First-principles data

formula; symmetry; case; functional; result; lab value
V3Pd2Pt intermetallic; P4/mmm; -; TPSS; density of states within about 0.2 eV of the Fermi level 0.866 states/eV per atom; -
SrCoHgGa2; P4/mmm; -; r2SCAN; formation energy -0.26 eV per atom; -
Al2SiO5; Cmcm; -; LDA; computed band gap 5.81 eV; Al2SiO5 (Pnma): band gap = 9.1 eV (single crystal, XPS valence edge plus core-level electron energy loss onset)
Sb2TeO6; Aea2; -; r2SCAN; "onset of strong absorption (10 per μm) 3.253 eV; reflectance at 589 nm 17.52 %; refractive index at 589 nm 2.421; extinction coefficient at 589 nm 0.193; refractive index at 193 nm 2.240; extinction coefficient at 193 nm 1.368"; -
NbSn2S6 (niobium tin sulfide); R-3; -; HSE06+D3(BJ); density of states within about 0.2 eV of the Fermi level 0.199 states/eV per atom; -
C14 TiCr2; P63/mmc; -1% biaxial strain in the (0001) plane; r²SCAN+rVV10; "density of states within about 0.4 eV of the Fermi level 0.678 states/eV per atom; energy relative to the unstrained cell 2.755 meV/atom; mean in-plane stress, positive in tension -3.401 GPa"; -
Y2Si2O7; P21/m; -0.5% biaxial strain in the (010) plane; PBEsol; mean electron effective mass 0.47 electron masses; -
Sc2LiAgSe4 (scandium lithium silver selenide); Ima2; -; PBEsol; mean electron effective mass 0.63 electron masses; -